Simulation summary

Within MACE-MPA-0 (machine-learned potential), V2Mn3CoSn2 (R3m) is found to have a mean atomic volume of 13.9 Å³ per atom. Within DFT-HSE06, K2OsO2F4 (C2/m) (remark: doubtful: two programs disagree under PBEsol) is found to have a mean atomic volume of 15.6 Å³ per atom. Within DFT-r2SCAN, Y3ScO6 (R-3) (external pressure of 16 GPa) is found to have a mean atomic volume of 13.0 Å³ per atom. Within DFT-r2SCAN, 4BS (Pb5SO8) (-1% (001) biaxial strain) is found to have a mean atomic volume of 17.8 Å³ per atom. Measurements on unstrained Pb5SO8 (P21/c) find a volume of 17.52 Å³/atom (diffraction). Ge3Cl8 (F-43c) was studied in r²SCAN+D3(BJ), where its mean atomic volume equals 29.8 Å³ per atom. CBrN (Pmmn) (-1.6% biaxial strain in the (010) plane) was studied in r²SCAN+D3(BJ), where its mean atomic volume equals 21.5 Å³ per atom. Pt3Pd2Cu (P-3m1) (external pressure of 9 GPa) was studied in EAM (force field), where its mean atomic volume equals 13.7 Å³ per atom. Within DFT-HSE06, Ti2PtCuAl2 (P-6m2) is found to have a mean atomic volume of 15.0 Å³ per atom.